ordered Hf0.5Zr0.5RuSb (P-4m2), +1.2% uniaxial strain along [110] by GGA-PBEsol → D(E) averaged from about 0.2 eV below to about 0.2 eV above EF 1.312 states/eV per atom, strain-induced change in total energy 1.357 meV atom⁻¹, uniaxial normal stress (compression negative) 1.776 GPa
ordered Cs0.5K0.5GaPb (P4mm) by HSE (remark: doubtful: it relaxed to a cell whose proportions differ from the given one's by over 8%) → theoretical band gap Eg 0.00 eV
CdGa2O4 (Fd-3m), on the lattice of ZnGa2O4 by HLE17 → theoretical minimum direct band gap 3.521 eV [lab value: unstrained CdGa2O4 (Fd-3m): band gap = 3.5 eV (powder, diffuse reflectance)]
Sr2Ru2NiIrAs4 (C222), -3.6% biaxial strain in the (010) plane by HSE (remark: without LO-TO splitting) → maximum zone-center phonon frequency (no LO-TO splitting) 316 1/cm
Sc3Ga2Al2N7 (R-3m) by HSE → ΔHf -1.24 eV per atom
MoO3 (P6_3), +2.4% biaxial strain in the (10-10) plane by GGA-PBEsol → static dielectric constant κ 16.0 [lab value: unstrained MoO3 (Pnma): static permittivity = 35 (298 K)]
MgZnGeSe4 (I-4) by r2SCAN+D3(BJ)-ATM → hole conductivity effective mass (directional harmonic mean) 0.625 m₀
Ga2Se2Te (I41md) by PBEsol+SOC → theoretical band gap Eg 1.42 eV